Simulation summary

ZnGa2SiSb4 in I-4 was studied in HSE06, where its theoretical min. direct gap equals 0.74 eV.

Within HSE06, LiTaI6 in R-3, No. 148 is found to have a theoretical min. direct gap of 1.45 eV.

Within HSE06, Al2Si2O7 in C2/m is found to have a theoretical min. direct gap of 7.30 eV.

c-HfO2 was studied in HSE06, where its theoretical min. direct gap equals 5.41 eV. Experiment gives HfO2 (phase not stated) a smallest direct gap of 5.9 eV.

SiPOF5 in P21/m was studied in HSE06, where its theoretical min. direct gap equals 7.57 eV.

H4BN in Amm2, No. 38 was studied in HSE06, where its theoretical min. direct gap equals 6.39 eV.

Within HSE06, RbNa2As in Fm-3m is found to have a theoretical min. direct gap of 1.24 eV.

Within HSE06, MgHfTeO6 in P42nm is found to have a theoretical min. direct gap of 4.68 eV.

Within HSE06, SnWO4 in I41/a, No. 88 is found to have a theoretical min. direct gap of 3.39 eV. Measurements on SnWO4 (β, cubic, P213) find a band gap of 2.6 eV.

Sr2CaWO6 in P21/c was studied in HSE06, where its theoretical min. direct gap equals 4.75 eV, its theoretical Eg (with SOC) equals 4.66 eV, its density equals 5.94 g/cm³ and its energy relative to competing phases equals -36 meV per atom. Measurements on it find a band gap of 3.6 eV (powder, diffuse reflectance).

Within HSE06, Nd2LuGa5O12 in I41/acd (remark: 4f levels left out) is found to have a theoretical min. direct gap of 5.03 eV.

Within HSE06, TlBiO3 in R3c is found to have a theoretical min. direct gap of 2.85 eV, a theoretical Eg (with SOC) of 2.73 eV, a density of 9.75 g/cm³ and an energy relative to competing phases of 36 meV per atom.